Computed values

Q: What does PBEsol give for BaMn<sub>2</sub>Sb<sub>2</sub>O (P4/mmm)?
A: The theoretical density is 6.605 g cm⁻³, the avg. NN distance r<sub>NN</sub> is 2.500 angstrom, the a is 3.964 angstrom, the lattice parameter c is 8.109 angstrom and the average distance from the Sb site to its 4 nearest neighbors is 2.768 angstrom.

Q: What does r2SCAN give for MgSiF<sub>6</sub> (R-3)?
A: The theoretical density is 3.083 g cm⁻³, the avg. NN distance r<sub>NN</sub> is 1.726 angstrom, the a is 4.941 angstrom, the lattice parameter c is 12.72 angstrom and the average distance from the Mg site to its 6 nearest neighbors is 1.979 angstrom.

Q: What does HSE06 give for Na<sub>2</sub>V<sub>2</sub>Br<sub>5</sub>Cl (Amm2) (remark: not the ground state; doubtful: two programs disagree under PBEsol)?
A: The theoretical density is 3.147 g cm⁻³, the a is 6.430 angstrom, the lattice parameter b is 7.486 angstrom, the lattice parameter c is 12.78 angstrom and the average distance from the Na site to its 12 nearest neighbors is 3.744 angstrom.

Q: What does HSE06 give for the potassium aluminum molybdenum oxide KAlMo<sub>2</sub>O<sub>8</sub> (P-3m1)?
A: The theoretical density is 3.312 g cm⁻³, the avg. NN distance r<sub>NN</sub> is 1.854 angstrom, the a is 5.551 angstrom, the lattice parameter c is 7.252 angstrom and the average distance from the K site to its 12 nearest neighbors is 3.076 angstrom.
In experiments on it, the density is 3.42 g/cm³ (directly measured density) and a = 5.545, c = 7.07 Å.

Task: estimate the r2SCAN result for Ga<sub>3</sub>In<sub>2</sub>N<sub>4</sub>Sb (Cm).
Answer: theoretical density 6.581 g cm⁻³, avg. NN distance r<sub>NN</sub> 2.067 angstrom, a 11.41 angstrom, lattice parameter b 3.495 angstrom, lattice parameter c 8.766 angstrom and cell angle beta (conventional cell) 117.1 °

Task: estimate the r2SCAN result for Ag<sub>2</sub>Ga<sub>2</sub>S<sub>3</sub>Te (C2).
Answer: theoretical density 5.104 g cm⁻³, avg. NN distance r<sub>NN</sub> 2.399 angstrom, a 12.12 angstrom, lattice parameter b 5.798 angstrom, lattice parameter c 6.045 angstrom and cell angle beta (conventional cell) 117.5 °

Q: What does r2SCAN give for the Hf-Zn-Ga compound Hf<sub>2</sub>ZnGa<sub>5</sub> (Cmmm)?
A: The theoretical density is 9.543 g cm⁻³, the avg. NN distance r<sub>NN</sub> is 2.722 angstrom, the a is 5.485 angstrom, the lattice parameter b is 8.930 angstrom, the lattice parameter c is 5.478 angstrom and the mean bond length at the Ga site for 12-fold coordination is 2.885 angstrom.

Q: What does r2SCAN give for ordered In<sub>0.5</sub>Ga<sub>0.5</sub>Se (P2<sub>1</sub>/m)?
A: The theoretical density is 4.547 g cm⁻³, the avg. NN distance r<sub>NN</sub> is 2.498 angstrom, the a is 7.007 angstrom, the lattice parameter b is 3.864 angstrom, the lattice parameter c is 9.649 angstrom and the cell angle beta (conventional cell) is 106.8 °.

Task: estimate the r2SCAN result for the Sc-Pt-Zn compound ScPtZn (Cmcm).
Answer: theoretical density 9.887 g cm⁻³, avg. NN distance r<sub>NN</sub> 2.676 angstrom, a 4.233 angstrom, lattice parameter c 5.240 angstrom and average distance from the Sc site to its 15 nearest neighbors 3.093 angstrom
Experimentally, it has a = 4.253, b = 9.184, c = 5.233 Å (single crystal, single-crystal X-ray diffraction, on the paper's own axes).

Task: estimate the PBEsol result for W<sub>3</sub>VGeSi<sub>7</sub> (P4mm).
Answer: theoretical density 9.035 g cm⁻³, avg. NN distance r<sub>NN</sub> 2.581 angstrom, a 3.192 angstrom, lattice parameter c 15.72 angstrom and average distance from the V site to its 10 nearest neighbors 2.593 angstrom

Q: What does r2SCAN+rVV10 give for SnAs<sub>2</sub>Te<sub>4</sub> (R-3m)?
A: The theoretical density is 6.338 g cm⁻³, the avg. NN distance r<sub>NN</sub> is 2.927 angstrom, the a is 4.160 angstrom, the lattice parameter c is 40.85 angstrom and the average distance from the Sn site to its 6 nearest neighbors is 3.091 angstrom.

Task: estimate the r2SCAN result for Mo2W7 (P-3m1).
Answer: theoretical density 17.21 g cm⁻³, avg. NN distance r<sub>NN</sub> 2.735 angstrom, a 4.481 angstrom, lattice parameter c 8.206 angstrom and average distance from the Mo site to its 14 nearest neighbors 2.923 angstrom

Q: What does r2SCAN give for the Mg-Ta-Rh compound MgTaRh<sub>2</sub> (I4/mmm)?
A: The theoretical density is 11.22 g cm⁻³, the avg. NN distance r<sub>NN</sub> is 2.711 angstrom, the a is 4.251 angstrom, the lattice parameter c is 6.732 angstrom and the average distance from the Rh site to its 12 nearest neighbors is 2.809 angstrom.

Q: What does r2SCAN give for the tin nitride Sn<sub>3</sub>N<sub>4</sub> (R-3m)?
A: The theoretical density is 7.436 g cm⁻³, the avg. NN distance r<sub>NN</sub> is 2.122 angstrom, the a is 3.306 angstrom, the lattice parameter c is 29.17 angstrom and the avg. 1NN shell distance (Sn site) is 2.205 angstrom.
When Sn3N4 (γ, spinel, Fd-3m) is measured, the density is 7.42 g/cm³.

Task: estimate the r2SCAN result for the Nb-Cu compound NbCu<sub>3</sub> (Pm-3m).
Answer: theoretical density 8.641 g cm⁻³, avg. NN distance r<sub>NN</sub> 2.681 angstrom, a 3.791 angstrom and average distance from the Nb site to its 12 nearest neighbors 2.681 angstrom

Q: What does r2SCAN give for the Y-Lu-Zn-In compound Y<sub>3</sub>LuZn<sub>2</sub>In<sub>2</sub> (I4mm)?
A: The theoretical density is 6.929 g cm⁻³, the avg. NN distance r<sub>NN</sub> is 3.099 angstrom, the a is 5.113 angstrom, the lattice parameter c is 14.70 angstrom, the mean bond length at the Y site for 14-fold coordination is 3.365 angstrom and the mean bond length at the Lu site for 14-fold coordination is 3.340 angstrom.

Task: estimate the PBEsol result for SbTlF<sub>6</sub> (R-3).
Answer: theoretical density 3.857 g cm⁻³, avg. NN distance r<sub>NN</sub> 2.016 angstrom, lattice parameter c 16.24 angstrom and average distance from the Sb site to its 6 nearest neighbors 1.909 angstrom

Q: What does r2SCAN give for SnSi3 (P3m1)?
A: The theoretical density is 3.587 g cm⁻³, the avg. NN distance r<sub>NN</sub> is 2.422 angstrom, the a is 4.027 angstrom, the lattice parameter c is 20.07 angstrom and the average distance from the Sn site to its 4 nearest neighbors is 2.549 angstrom.

Task: estimate the r2SCAN result for the Nb-Cr-Mo compound Nb<sub>2</sub>CrMo<sub>3</sub> (R-3m).
Answer: theoretical density 8.940 g cm⁻³, avg. NN distance r<sub>NN</sub> 2.697 angstrom, a 5.229 angstrom, lattice parameter c 12.37 angstrom, mean bond length at the Cr site for 6-fold coordination 2.555 angstrom and mean bond length at the Mo site for 6-fold coordination 2.595 angstrom

Task: estimate the PBEsol result for NaYSSe (R3m).
Answer: theoretical density 3.940 g cm⁻³, avg. NN distance r<sub>NN</sub> 2.808 angstrom, a 4.009 angstrom, lattice parameter c 20.25 angstrom and average distance from the Na site to its 6 nearest neighbors 2.951 angstrom

Task: estimate the r2SCAN+D3(BJ) result for Zn<sub>3</sub>Sb<sub>6</sub>SeS<sub>2</sub> (Cm).
Answer: theoretical density 5.331 g cm⁻³, avg. NN distance r<sub>NN</sub> 2.580 angstrom, a 6.922 angstrom, lattice parameter b 11.99 angstrom, lattice parameter c 8.354 angstrom and cell angle beta (conventional cell) 106.0 °

Q: What does r2SCAN give for the Y-Li-Al compound Y<sub>3</sub>LiAl<sub>2</sub> (P4/mmm)?
A: The theoretical density is 3.734 g cm⁻³, the avg. NN distance r<sub>NN</sub> is 3.122 angstrom, the a is 3.588 angstrom, the lattice parameter c is 11.31 angstrom and the avg. 1NN shell distance (Y site) is 3.289 angstrom.

Q: What does HSE06 give for AgInSnTeSe3 (P1)?
A: The theoretical density is 5.456 g cm⁻³, the avg. NN distance r<sub>NN</sub> is 2.612 angstrom, the a is 6.014 angstrom, the lattice parameter b is 6.142 angstrom, the lattice parameter c is 7.120 angstrom and the mean bond length at the Te site for 3-fold coordination is 2.784 angstrom.

Task: estimate the HSE06+D3 result for LaFCl2 (P63/mmc).
Answer: theoretical density 3.880 g cm⁻³, avg. NN distance r<sub>NN</sub> 2.692 angstrom, a 4.157 angstrom, lattice parameter c 13.09 angstrom and average distance from the Cl site to its 6 nearest neighbors 2.983 angstrom

Task: estimate the r2SCAN result for Mg3Sn2Se5 (R-3m).
Answer: theoretical density 4.995 g cm⁻³, avg. NN distance r<sub>NN</sub> 2.817 angstrom, a 4.025 angstrom, lattice parameter c 50.13 angstrom and average distance from the Sn site to its 6 nearest neighbors 2.999 angstrom

Task: estimate the r2SCAN result for ordered Sn<sub>0.125</sub>Si<sub>0.875</sub> (P-4m2).
Answer: theoretical density 3.016 g cm⁻³, avg. NN distance r<sub>NN</sub> 2.394 angstrom, a 3.936 angstrom, lattice parameter c 11.21 angstrom and average distance from the Sn site to its 4 nearest neighbors 2.543 angstrom

Q: What does r2SCAN give for the lithium niobium oxide LiNbO<sub>3</sub> (P4mm)?
A: The theoretical density is 3.910 g cm⁻³, the avg. NN distance r<sub>NN</sub> is 1.922 angstrom, the a is 3.896 angstrom, the lattice parameter c is 4.136 angstrom and the average distance from the Li site to its 12 nearest neighbors is 2.693 angstrom.
When LiNbO3 (R3c) is measured, the density is 4.64 g/cm³ (298 K).

Task: estimate the r2SCAN result for ordered Cd<sub>0.5</sub>Zn<sub>0.5</sub>O (P6<sub>3</sub>/mmc).
Answer: theoretical density 5.752 g cm⁻³, avg. NN distance r<sub>NN</sub> 1.889 angstrom, a 3.466 angstrom, lattice parameter c 11.64 angstrom and average distance from the Zn site to its 2 nearest neighbors 1.747 angstrom

Q: What does r2SCAN give for Pb<sub>4</sub>ZnS<sub>4</sub>Te (Imm2)?
A: The theoretical density is 5.714 g cm⁻³, the avg. NN distance r<sub>NN</sub> is 2.744 angstrom, the a is 4.384 angstrom, the lattice parameter b is 4.392 angstrom, the lattice parameter c is 34.71 angstrom and the average distance from the Pb site to its 4 nearest neighbors is 2.910 angstrom.

Q: What does r2SCAN give for Fe8Co2SnGe (I4/mmm)?
A: The theoretical density is 8.307 g cm⁻³, the avg. NN distance r<sub>NN</sub> is 2.521 angstrom, the a is 4.275 angstrom, the lattice parameter c is 16.54 angstrom and the average distance from the Ge site to its 14 nearest neighbors is 2.750 angstrom.

Task: estimate the HSE06 result for Cs<sub>2</sub>SnCl<sub>4</sub>IBr (I4mm).
Answer: theoretical density 3.649 g cm⁻³, avg. NN distance r<sub>NN</sub> 2.830 angstrom, a 7.921 angstrom, lattice parameter c 10.64 angstrom, average nearest-neighbor distance for bromine atoms 2.599 angstrom and average nearest-neighbor distance for iodine atoms 2.821 angstrom

Q: What does r2SCAN give for Ca<sub>3</sub>La<sub>3</sub>AlGa<sub>2</sub>Si<sub>3</sub> (C2)?
A: The theoretical density is 4.143 g cm⁻³, the avg. NN distance r<sub>NN</sub> is 2.861 angstrom, the a is 9.395 angstrom, the lattice parameter b is 11.22 angstrom, the lattice parameter c is 6.143 angstrom and the cell angle beta (conventional cell) is 102.8 °.